Computed values

| Formula | Space group | Case | Method | Result | lab value |
|---|---|---|---|---|---|
| trigonal YGaN2 | P3m1 | - | r2SCAN | ΔHf -1.0 eV per atom | - |
| rhombohedral RbBiO2 | R-3m | - | PBE | mh* (harmonic average over directions) 1.914 m₀ | - |
| tetragonal HfO2 | - | +2% uniaxial strain along [001] | PBEsol | volume per atom 11 Å³/atom | unstrained HfO2 (P21/c): volume 11.53 Å³/atom (diffraction) |
| CoPdGe | P3m1 | - | LDA | net spin moment 0.3 μB per atom | - |